Simulation summary

When UAu2 (space group P6/mmm) is calculated with PBEsol (remark: not the ground state), the lattice constant a is 4.782 Å and the lattice constant c is 2.930 Å. As measured, UAu2 (P6/mmm) has a = 4.756, c = 3.11 Å (diffraction). We ran r²SCAN on P-site Se (Se_P) in SrAu2P (space group I-4m2, tetragonal) (site fraction 1/9) and found that its lattice constant a is 4.394 Å, its lattice constant c is 9.748 Å, its mean distance from the doped site to its 4 nearest neighbours is 2.730 Å and its change in volume per atom is 2.090 %. When Pd-site Ag (Ag_Pd) (site 2 of 2) in Ca2Pd (space group P31m, trigonal) (site fraction 1/9) is calculated with r²SCAN, the lattice constant a is 8.011 Å, the lattice constant c is 4.412 Å, the mean distance from the doped site to its 9 nearest neighbours is 3.259 Å and the change in volume per atom is 1.323 %. When Al substituting for Cd in CdInSbSe (space group R3m) (1 in 7) is calculated with r²SCAN, the lattice constant a is 4.499 Å, the lattice constant c is 21.95 Å, the mean distance from the doped site to its 4 nearest neighbours is 2.536 Å and the change in volume per atom is -0.328 %. When Al-site Ge (Ge_Al) in Au2Zn2Al (space group P2/c, monoclinic) (site fraction 1/6) is calculated with r²SCAN, the lattice constant a is 4.409 Å, the lattice constant b is 9.027 Å, the lattice constant c is 6.330 Å, the mean distance from the doped site to its 12 nearest neighbours is 2.950 Å and the change in volume per atom is 0.749 %. We ran r²SCAN on Ba2AuCuAs2 (space group P-6m2, hexagonal) and found that its lattice constant a is 4.472 Å and its lattice constant c is 9.174 Å. We ran r2SCAN+D3(BJ) on Bi substituting for Se (site 2 of 3) in Ta2PdSe6 (space group C2/m) (1 in 18) and found that its lattice constant a is 12.78 Å, its lattice constant b is 3.363 Å, its lattice constant c is 10.74 Å, its mean distance from the doped site to its 3 nearest neighbours is 2.873 Å and its change in volume per atom is 1.933 %. We ran r²SCAN on Pt substituting for Rh (next to 8 Al and 6 Rh) in Rh4CuAl3 (space group Pmmm) (1 in 16) and found that its lattice constant a is 2.975 Å, its lattice constant b is 4.197 Å, its lattice constant c is 8.397 Å, its mean distance from the doped site to its 14 nearest neighbours is 2.760 Å and its change in volume per atom is 0.455 %. We ran HSE06 on In-site Pt (Pt_In) in wolframite InTaO4 (space group P2/c, monoclinic) (dopant: Pt, 25%) and found that its lattice constant a is 4.809 Å, its lattice constant b is 5.805 Å, its lattice constant c is 5.146 Å, its mean distance from the doped site to its 6 nearest neighbours is 2.120 Å and its change in volume per atom is -0.816 %. When AgCuO2 (space group P6_3/mmc, hexagonal) is calculated with r²SCAN, the lattice constant a is 2.963 Å and the lattice constant c is 12.31 Å. We ran r²SCAN on LiInSi2O6 (space group C2/c, monoclinic) and found that its lattice constant a is 9.815 Å, its lattice constant b is 9.114 Å, its lattice constant c is 5.396 Å, its density is 4.026 g/cm³, its mean distance to the nearest neighbour is 1.705 Å and its β of the conventional cell is 110.6 °. In experiments on it, a = 9.807, b = 9.055, c = 5.383 Å (powder, 295 K, X-ray diffraction, on the paper's own axes). When Zr2VSi2 (space group P4/mbm, tetragonal) is calculated with r²SCAN, the lattice constant a is 6.671 Å, the lattice constant c is 3.807 Å, the density is 5.675 g/cm³, the mean distance to the nearest neighbour is 2.553 Å and the shortest distance between two atoms is 2.411 Å. When Zr-site Ta (Ta_Zr) in Zr2Cu2GeSiP2 (space group P-4m2, tetragonal) (site fraction 1/8) is calculated with r²SCAN, the lattice constant a is 3.589 Å, the lattice constant c is 9.491 Å, the mean distance from the doped site to its 12 nearest neighbours is 2.868 Å and the change in volume per atom is -1.037 %. When Ba2SrO3 (space group Fddd, orthorhombic) is calculated with r²SCAN, the lattice constant a is 7.670 Å, the lattice constant b is 10.83 Å and the lattice constant c is 22.97 Å. We ran HSE06 on Te-site P (P_Te) in alpha-TeO2 (site fraction 1/8) and found that its lattice constant a is 4.916 Å, its lattice constant c is 7.640 Å, its mean distance from the doped site to its 4 nearest neighbours is 1.541 Å and its change in volume per atom is -0.239 %. We ran r²SCAN on Sc-site Mg (Mg_Sc) (next to 12 Al, 1 Hf and 3 Sc) in Sc3HfAl8 (space group R3m, rhombohedral) (site fraction 1/12) and found that its lattice constant a is 5.315 Å, its lattice constant c is 26.08 Å, its mean distance from the doped site to its 16 nearest neighbours is 3.173 Å and its change in volume per atom is 0.052 %.